Computed values

## cubic BaF6Fr2Sr (space group Fm-3m, cubic), -2% equibiaxial strain in (111)
HISS results
cell volume per atom: 24 Å³ per atom

## orthorhombic tridymite (O2Si) (space group C222_1, orthorhombic)
PBEsol results
cell volume per atom: 15 Å³ per atom
expt.: volume 15.08 Å³/atom (diffraction)

## tetragonal IrNiTaZn (space group I-4m2, tetragonal)
PBEsol results
remark: doubtful
resistivity ρ at 300 K: 43 micro-ohm cm

## tetragonal Co2Cu2NiPt (space group P4/mmm, tetragonal)
PBEsol results
incompressibility: 211 GPa